DFT results

tetragonal Ag6Rh in I4/mmm, No. 139 | PET-OMat-S (machine-learned potential) | incompressibility 101 GPa
monoclinic C2H5O3Re in P21/c, No. 14, at 6 gigapascals | B1WC | computed band-gap energy 4.6 eV
trigonal PtNiBa2O6 in P3m1, No. 156 | HSE06 | effective mass of electrons 2.20 m_0
monoclinic AlK3P2 in C2/c, No. 15 | MACE-MPA-0+D3(BJ) (machine-learned potential) (remark: doubtful: it relaxed to a cell whose proportions differ from the given one's by over 8%) | mean atomic volume 35 Å^3/atom; vs lab value: AlK3P2 (P-1): volume = 29.67 Å³/atom (diffraction)
orthorhombic MoWTa6 in Cmmm, No. 65 | r2SCAN | volumetric mass density 16.24 g/cm^3 | mean nearest-neighbour (NN) spacing 2.807 Å
FePb in P6/mmm, spins up-up-down | WC | N(E) within ~0.2 eV of EF 1.152 states/eV per atom | degree of spin polarisation around EF 5.07 % | max. atomic spin moment ms 2.358 Bohr magnetons | energy relative to the FM-initialized state 198.6 meV per Fe atom
triclinic C18H4I4N4S4 in P-1, No. 2 | LDA (remark: doubtful: it includes the strain energy of another functional's geometry) | E_form 0.1 eV/atom
cubic PdFe4Hf in F-43m, No. 216 | r2SCAN | a-axis length 6.904 Å | volumetric mass density 10.26 g/cm^3 | mean nearest-neighbour (NN) spacing 2.580 Å
orthorhombic Hf2TiWCrN5 in Imm2, No. 44 | PBEsol | magnetic moment 0.2 μ_B/atom
tetragonal AuZrMg2 in I4/mmm, No. 139, at the lattice parameters of Mg2ZrCu | r2SCAN | mean nearest-neighbour (NN) spacing 2.887 Å | mean distance d_avg of the 8 nearest atoms from the Au site 2.829 Å
orthorhombic NdGeSi in Cmcm, No. 63 | r2SCAN | mean atomic volume 23 Å^3/atom
rhombohedral Al4CuYGe2 in R-3m, No. 166 | MACE-MPA-0 (machine-learned potential) | lowest optical phonon frequency at Γ (imaginary shown as negative) 69.52 cm-1
tetragonal Pb6PtSr in P4/mmm, No. 123 | r2SCAN | computed band-gap energy 0.0 eV
monoclinic Sn4Hg2La3 in C2/m, No. 12 | PBEsol | E_form -0.7 eV/atom
tetragonal Rh2YGeP in I4mm, No. 107 | vdW-DF2 | computed band-gap energy 0.0 eV
β-trisilicon tetranitride, -0.8% axial strain in the [0001] direction | PBEsol (remark: without LO-TO splitting) | highest phonon wavenumber at q = 0 (without LO–TO splitting) 1048 cm-1; vs lab value: unstrained Si3N4 (P63/m): highest zone-centre phonon = 1047 cm⁻¹ (Raman)
Co3CuAl2 in P3m1, at 4.5 GPa | PBEsol | mean atomic volume 11 Å^3/atom
orthorhombic AgNpCsS3 in Cmcm, No. 63, ε_biax = +1.2% in the (001) plane | PBEsol | computed band-gap energy 0.0 eV
orthorhombic CCl2F3I in Cmce, No. 64, +2.4% axial strain along [001] at fixed cross-section | r²SCAN+D3(BJ) | hole eff. mass (directional harmonic avg.) 1.427 m_0 | strain energy per atom 0.506 meV per atom | uniaxial tensile stress (negative in compression) 0.315 GPa
full-Heusler Ru2MnSb | optB86b-vdW+SOC | magnetic moment 1.0 μ_B/atom
orthorhombic Pd3Ni3V2 in Fmmm, No. 69, at the lattice parameters of V2Pd3Au3 | r²SCAN+rVV10 (remark: doubtful) | magnetic moment 0.3 μ_B/atom
orthorhombic C10H4F2O2S in Pnma, No. 62 | HSE06+D3 | computed band-gap energy 4.5 eV
cubic InCuAuZr in F-43m, No. 216 | PET-OMat-S (machine-learned potential) | lowest optical phonon frequency at Γ (imaginary shown as negative) 102.1 cm-1
PtCu15 in P-6m2 | GFN1-xTB (tight binding) | mean atomic volume 14 Å^3/atom